Compound  Symmetry  System  Method  Remark  Result  lab value
SrSnSb₂  C2/m  no spin  r²SCAN  -  volume 34 Å³ per atom  -
CdIn2SnBi4  I-42m  start: HSE06  G0W0@HSE06 with spin-orbit coupling  -  margin of the class by G0W0 0.04 eV  -
Mg2Mn3Si  C2  -  r²SCAN  -  density 4.18 g/cm³; energy above competing phases 92 meV/atom; cohesive energy 3.06 eV/atom; states at Fermi level 0.67 per eV per atom  -
wurtsalt ZnZrN₂  P3m1  -  HSE06  -  calculated band gap 3.2 eV  -
ZnMnO2  I-42d  -  r²SCAN  -  bulk modulus 135 GPa  -
YPtTiTe₅  P2₁/m  -  r²SCAN+rVV10  -  density 7.12 g/cm³; energy above competing phases 81 meV/atom; cohesive energy 4.38 eV/atom; states at Fermi level 0.29 per eV per atom  -
Li₅Ni₄N₄  P-6m2  (10-10) facet, no spin  r²SCAN  -  surface energy 0.4 J/m²  -
ZrTcO₄  I4₁md  -  r²SCAN  -  largest altermagnetic splitting 0.52 eV; mean altermagnetic splitting 0.119 eV; lead of the best altermagnetic order over the best other 16.7 meV per magnetic atom  -
BeGaSiP₃  C2  -  r²SCAN+rVV10  -  volume 18 Å³ per atom  -
YCo  I4₁/amd  -  r²SCAN, by a search for non-collinear orders  -  net moment with spins free to turn 0.00 μB per formula unit  -
Zr6AlGe  P-1  no spin  r²SCAN  -  calculated band gap 0.0 eV  -
Rh2O3  R-3c  -  r²SCAN  -  volume 11 Å³ per atom  -
Ge₂Bi₅  Imma  -  r²SCAN+rVV10  -  density 8.64 g/cm³; energy above competing phases 45 meV/atom; cohesive energy 2.93 eV/atom; states at Fermi level 0.08 per eV per atom  -
Ni₃AlSi₂  P6/mmm  (11-21) facet, no spin  r²SCAN  -  surface energy 1.9 J/m²  -
Ti₂Pt₃Ag  Pmc2₁  -  r²SCAN  -  magnetic moment 0.0 μB per atom  -
Ba₃HfSe₅  C2/m  -  r²SCAN  -  magnetic moment 0.0 μB per atom  -
Ni₃Fe₂TeO₉  P3c1  -  r²SCAN+U  -  calculated least direct gap 2.38 eV  -
Bi2CoSnO6  P21/c  -  r²SCAN+U+rVV10  -  volume 13 Å³ per atom  -
RbBaHgSb  P4/nmm  -  r²SCAN  -  magnetic moment 0.0 μB per atom  -
Ni₂Pd₃Au  Pmma  -  PBEsol+DMFT at 600 K with a fixed double counting, paramagnetic  -  paramagnet's gap by DMFT 0.0 eV; mass enhancement by DMFT 2.10; electronic heat capacity coefficient γ by DMFT, per formula unit 69.8 mJ/(mol K²); largest instantaneous local moment along one axis by DMFT 1.08 μB; paramagnet's largest lasting local moment along one axis by DMFT 0.60 μB  -
Co₅Rh₆Al₅  Pmma  -  PBEsol  the magnetic order is undecided  magnetic moment 0.6 μB per atom  -
Mn₃WO₆  Pc  -  r²SCAN+U  -  largest atomic moment 4.16 μB; magnetisation 0.00 T; lead of parallel spins over the best other order -26 meV per magnetic atom  Mn3WO6 (Ni3TeO6-type, R3): ordered moment 4.2 μB (for Mn, 5 K, neutron powder diffraction)
In₃Ge₂  R-3m  -  r²SCAN  -  formation energy 0.2 eV per atom  -
Mn₂TeCl₂  Ibam  -  r²SCAN+rVV10  -  magnetic moment 0.0 μB per atom  -
Ca₃SiSe₅  C2  -  r²SCAN  -  magnetic moment 0.0 μB per atom  -
Ti₅Fe₃C  P4/mmm  -  PBEsol  -  density 6.20 g/cm³; energy above competing phases 45 meV/atom; states at Fermi level 0.55 per eV per atom  -
Rh₅As₂  P4/mmm  -  r²SCAN+rVV10  -  formation energy -0.2 eV per atom  -
ZnCoO₂  Pna2₁  -  HSE06  -  mean altermagnetic splitting in HSE06 0.008 eV  -
Ca2ZrO3  P1  -  r²SCAN  -  formation energy -3.0 eV per atom  -
SnSb4Se4  P-3m1  start: HSE06  G0W0@HSE06 with spin-orbit coupling  -  inversion energy by G0W0 (negative if inverted) -0.91 eV  -
FeMoO4  P21  -  r²SCAN+U  -  volume 11 Å³ per atom  -
Hf2Mo  C2/m  -  r²SCAN  -  formation energy -0.1 eV per atom  -